First-principles data

- YFe2Al10 (space group Cmcm, orthorhombic): DFT-PBE a 8.934 Å, length of lattice vector b 10.13 Å, lattice constant c 8.978 Å [expt.: a = 8.965, b = 10.158, c = 9.011 Å (295 K, diffraction, on the paper's own axes)]
- MnPS3 (space group C2/m): AM05 largest local spin magnetic moment μ_spin 4.205 μ_B [expt.: ordered moment 4.43 μB (for Mn, by neutron diffraction)]
- NaTaN2 (space group R-3m, rhombohedral): DFT-PBEsol (remark: doubtful) directionally averaged hole effective mass (harmonic mean) 0.311 mₑ
- WMoS4 (space group P-6m2, hexagonal): HSE03 computed band-gap energy 1.21 eV [expt.: WMoS4 (alloy, P63/mmc): band gap 1.4 eV (photoluminescence at ambient conditions)]
- PbV3O7 (space group P2_1/m, monoclinic): PBE+U E_form -2.31 eV atom⁻¹
- Zr3Mo3GaSn (space group R3, rhombohedral), external pressure of 12 GPa: DFT-PBEsol a 7.265 Å, lattice constant c 8.797 Å, volumetric mass density 9.292 g/cm^3, average nearest-neighbor distance 2.583 Å, smallest first-neighbour distance of tin 2.828 Å, maximum first-shell bond length around tin 2.929 Å
- Ta4WN5 (space group P-6m2, hexagonal), +1% uniaxial deformation along [0001]: DFT-PBEsol mean density of states in a window of roughly ±0.2 eV centred on EF 0.250 states/eV per atom, energy difference ΔE with respect to the unstrained lattice 2.296 meV atom⁻¹, σ_uniaxial (tensile > 0) 6.595 GPa
- rock-salt SnSb: MACE-MPA-0 (machine-learned potential) (remark: without LO-TO splitting) top zone-centre optical mode 55 cm-1